Computed values

compound & space group & system & functional & remark & result & experiment \\
\hline
ordered PbSe0.4Te0.6 & C2/m & - & DFT (PBEsol) & doubtful & electron effective mass m* 0.13 m0 & - \\
Cr2In & I4/mmm & - & LAK & - & N(E) within ~0.2 eV of EF 0.744 states/eV per atom; average electron speed at the Fermi level 3.531 10⁵ m/s & - \\
platinum silicide & Pm-3m & at 1.5 GPa & DFT (PBEsol) & - & N(E) within ~0.2 eV of EF 0.320 states/eV per atom; average electron speed at the Fermi level 9.967 10⁵ m/s & - \\
AgP2BiSe6 & - & nanosheet & HSE06@PBE & - & calculated smallest direct gap 2.509 eV & - \\
Na4TiSiF12 & R-3m & - & DFT (LDA) & doubtful: it includes the strain energy of another functional's geometry & E_form -3.25 eV per atom & - \\
Li3LuV4O12 & P1 & - & PBE+U & - & volume per atom 10.0 Å³/atom & - \\
aluminum arsenide & - & ε_biax = +2.25% in the (001) plane & DFT (PBEsol) & - & energy relative to the unstrained structure 7.309 meV per atom; mean in-plane stress (negative in compression) 2.242 GPa & - \\
rock-salt YSb & Fm-3m & - & DFT (PBE) & - & volume per atom 29.7 Å³/atom & volume 29.28 Å³/atom (diffraction) \\
K2Te & Fm-3m & - & GW (G0W0@PBE) & - & calculated smallest direct gap 4.024 eV & - \\
FeBi2SnO6 & Cm & - & r²SCAN+rVV10 & not the ground state & N(E) within ~0.2 eV of EF 0.124 states/eV per atom; electron spin polarization in an energy window around EF -67.45 %; maximum spin magnetic moment on a single atom 3.378 μB & - \\
NaBiS2 & P4/mmm & - & DFT (PBEsol) & - & configurational energy (I41/amd ordering taken as zero) 72.72 meV per atom & - \\
ordered Sn0.5Ge0.5C4 & R3m & - & GFN1-xTB (tight binding) & without LO-TO splitting & highest-frequency Γ mode without LO–TO splitting 1196 cm^-1 & - \\
GaS & P63/mmc & started as NiAs type & DFT (r2SCAN) & doubtful: it includes the strain energy of another functional's geometry & structural energy difference relative to the P63/mmc form 359.1 meV per atom & - \\
tin diselenide & - & nanosheet, cell parameters taken from SnS2 & rev-vdW-DF2 & - & calculated energy gap 0.48 eV & - \\
ordered HfS0.75Te0.75Se0.5 & - & nanosheet, both in-plane lattice constants changed by -2% & DFT (PBE) & - & energy relative to the unstrained structure 7.274 meV per atom; average in-plane stress σ2D (+ tensile, − compressive) -1.347 N/m & - \\
Ru2Pt & Immm & - & optB88-vdW & - & N(E) within ~0.2 eV of EF 0.825 states/eV per atom; average electron speed at the Fermi level 4.915 10⁵ m/s & - \\
HgCuAl2O4 & P-6m2 & - & DFT (PBE) & - & magnetic moment per atom 0.04 Bohr magnetons per atom & - \\
iron arsenic sulfide & P21/c & ε_biax = -1.5% in the (100) plane & DFT (PBE) & doubtful & hole effective mass (harmonic mean over directions) 0.966 m0; energy relative to the unstrained structure 8.399 meV per atom; mean in-plane stress (negative in compression) -6.252 GPa & - \\
Ti3Pt2CuAl6 & Imm2 & - & EAM (force field) & - & Voigt–Reuss–Hill shear modulus 37.76 GPa; E_VRH 102.6 GPa; Poisson's ratio νH in the Hill approximation 0.358; longitudinal acoustic velocity (polycrystalline average) 5.074 km/s; shear sound speed (polycrystalline) 2.386 km/s; Debye temperature derived from elastic moduli 318.4 K & - \\
ordered HfGe0.5Si0.5O4 & Cmm2 & - & PET-OMat-S (machine-learned potential) & without LO-TO splitting & highest-frequency Γ mode without LO–TO splitting 816 cm^-1 & - \\
Cd3MnTe4 & Pmm2 & ε_biax = +1.5% in the (001) plane & DFT (r2SCAN) & - & volume per atom 34.6 Å³/atom & - \\
Rb2PdC2 & P-3m1 & - & DFT (r2SCAN) & - & bulk modulus B0 34 GPa & - \\
FeRh2Ni & P-6m2 & - & PET-OMat-S (machine-learned potential) & - & E_form 0.02 eV per atom & - \\
ordered MgZr0.5Ti0.5O3 & I4mm & - & DFT (LDA) & doubtful & hole effective mass (harmonic mean over directions) 1.461 m0 & - \\
LiAsSe2 & C2/m & - & DFT (PBE) & - & electron effective mass m* 1.00 m0 & - \\
NiBNP & P-6m2 & - & MACE-MPA-0 (machine-learned potential) & doubtful: it includes the strain energy of another functional's geometry & E_form 0.26 eV per atom & - \\
IrCoNi2Si4 & Pm & - & DFT (PBEsol) & - & E_form -0.63 eV per atom & - \\
HfZr2N3 & I4/mmm & - & DFT (r2SCAN) & - & N(E) within ~0.2 eV of EF 0.304 states/eV per atom & - \\
rock-salt scandium nitride & Fm-3m & ε_biax = +3.6% in the (001) plane & LAK & - & energy relative to the unstrained structure 33.20 meV per atom; mean in-plane stress (negative in compression) 12.73 GPa & - \\
CeLaCo2Si2 & P4mm & - & DFT (r2SCAN) & - & maximum spin magnetic moment on a single atom 0.680 μB & - \\
NbW2Si6 & Fmmm & - & DFT (PBE) & - & N(E) within ~0.2 eV of EF 0.271 states/eV per atom & - \\
Hf2TiSe6 & - & nanosheet, +2% uniaxial strain along the shortest lattice vector, other dimensions fixed & DFT (r2SCAN) & - & ionisation energy 5.78 eV & - \\